crystal & space group & case & functional & remark & result & experiment \\
\hline
MnCo$_3$(1 1 0) & #47 & 4.0 Å film & PET-OMat-S (machine-learned potential) & doubtful: the cells may differ in a second way, such as a distortion that only some of them made, so their differences needn't come from the stated change & surface energy 2.1 J/m2 & - \\
Mn$_3$Ir(10$\bar{1}$0) & #194 & 13.3 Å film & PET-OMat-S (machine-learned potential) & - & surface energy 2.7 J/m2 & - \\
ordered SnS$_{0.6}$Se$_{1.4}$ & #8 & freestanding sheet, 2 layers & PBE+D3(BJ) & doubtful & ionization energy 6.0 eV & - \\
CoCu & #187 & neutral antisite Cu on the Co sublattice, 36-atom cell, Cu-rich & DFT (PBEsol) & - & formation energy 0.3 eV & - \\
SrB6 & Pm-3m & neutral B vacancy, 56-atom cell & optB88-vdW & - & calculated gap between filled and empty levels 0.000 eV & - \\
potassium trisulfide(1 0 0) & #36 & 7.3 Å film & DFT (PBE) & - & mean distance to the nearest neighbour 2.512 Å; distance between the film's outermost nuclei 6.697 Å; shortest distance between two atoms 2.084 Å & - \\
Al$_5$GaSe$_6$ & - & freestanding sheet & DFT (r2SCAN) & doubtful: it includes the strain energy of another functional's geometry & formation energy -0.8 eV/atom & - \\
Hf2PtNiSn2 & R3m & (11-20) surface, 4.4 Å film & PW91 & - & ionization energy 4.0 eV & - \\
RuCoNiGe6 & Imm2 & (110) surface, 6.6 Å film & SevenNet-l3i5 (machine-learned potential) & - & surface energy 0.8 J/m2 & - \\
tantalum pentoxide(0 1 0) & #59 & 13.1 Å film & DFT (PBEsol) & - & ionization energy 5.7 eV & - \\
face-centered cubic nickel(0 0 1) & - & 5.2 Å film & DFT (PBEsol) & - & net magnetic moment 0.7 μB/atom & - \\
Cd2TiSnO6 & R3 & - & MACE-MPA-0 (machine-learned potential) & - & elastic constant C44 23.91 GPa & - \\
LiTaO3 & C2/m & - & DFT (PBEsol) & - & volume 12 Å³/atom & LiTaO3 (R3c): volume 10.57 Å³/atom (293 K, diffraction) \\
zinc-blende cadmium sulfide(1 1 0) & #216 & 14.4 Å film & DFT (PBEsol) & - & electron affinity 4.6 eV & CdS (P63mc): electron affinity 4.8 eV (single crystal, photoemission) \\
MAX-phase Ti$_2$CGe & - & neutral C vacancy, 32-atom cell, from the pure elements & DFT (r2SCAN) & doubtful & formation energy 3.3 eV & - \\
PtSeTe & P3m1 & neutral Se vacancy, 27-atom cell, from the pure elements & DFT (r2SCAN) & - & formation energy 1.7 eV & - \\
ordered AlP$_{0.2}$As$_{0.8}$(1 0 0) & #44 & 8.0 Å film & HSE06+D3(BJ) & - & calculated band gap 1.9 eV & - \\
Ru2Ni2Cu & C2/m & (001) surface, 16.1 Å film & DFT (PBEsol) & - & calculated band gap 0.0 eV & - \\
ordered Hf$_{0.5}$Zr$_{0.5}$SnS$_4$ & #6 & freestanding sheet, 2 layers & optB88-vdW & - & electron affinity 5.6 eV & - \\
MoSSe & Cm & sheet, 2 layers & MACE-MPA-0+D3(BJ) (machine-learned potential) & - & cleavage energy 0.6 J/m2 & - \\
TaNbO$_5$ & #10 & substitutional P on the O site (next to 2 Nb), 1 in 20 & DFT-LDA & - & net spin moment of the cell 0.988 μB; largest spin moment on one atom 0.574 μB & - \\
KCoMnAs$_2$(1 0 0) & #119 & 7.6 Å film & DFT (PBEsol) & - & surface energy 1.0 J/m2 & - \\
AlB$_2$N$_3$(0 1 0) & #9 & 12.1 Å film & DFT (r2SCAN) & - & electron affinity 2.5 eV & - \\
SrTiO3 & P4mm & - & DFT (PBEsol) & - & volume 12 Å³/atom & SrTiO3 (Pm-3m): volume 11.85 Å³/atom (diffraction) \\
W$_2$Ag(0 0 1) & #69 & 13.9 Å film & DFT (PBEsol) & - & work function 5.8 eV & - \\
PdTa2S4Se2 & Cm & sheet, 1 layer & PBE+D3(BJ) & - & density of states within about 0.2 eV of the Fermi level 0.151 states/eV per atom & - \\
ordered Hf$_{0.5}$Zr$_{0.5}$O$_2$ & #59 & neutral antisite Hf on the Zr sublattice, 48-atom cell & DFT (PBE) & - & calculated widest gap near the Fermi level 4.360 eV; calculated gap between filled and empty levels 4.360 eV & - \\
PbSn$_4$SeTe$_4$ & #42 & - & DFT (PBE) & - & lattice constant c 32.30 Å & - \\
ordered PbS$_{0.5}$Se$_{0.5}$(11$\bar{2}$0) & #166 & 4.2 Å film & DFT (r2SCAN) & - & electron affinity 3.0 eV & - \\
niobium diselenide & #194 & freestanding sheet, 4 layers & DFT (r2SCAN) & - & density of states within about 0.2 eV of the Fermi level 0.871 states/eV per atom & - \\
InB$_3$Sb$_4$ & #25 & - & DFT (PBE) & - & density of states within about 0.4 eV of the Fermi level 0.157 states/eV per atom & - \\
2H-lead iodide & - & freestanding sheet, 3 layers & r2SCAN+rVV10 & - & calculated band gap 2.7 eV & bulk PbI2 (P-3m1): band gap 2.4 eV (approximate) \\